- PdBaGe3 in I4mm, no. 107: r²SCAN density 7.033 g/cm³, mean distance to the nearest neighbour 2.728 Å, lattice constant a 4.581 Å, lattice constant c 10.39 Å, mean distance from the Pd site to its 5 nearest neighbours 2.553 Å [expt.: a = 4.551 Å (single crystal, single-crystal X-ray diffraction)]
- Cs2CaCd2Se4 in C2/m, -3% biaxial strain in the (010) plane: GGA-PBEsol (remark: without LO-TO splitting) top optical phonon 214 cm⁻¹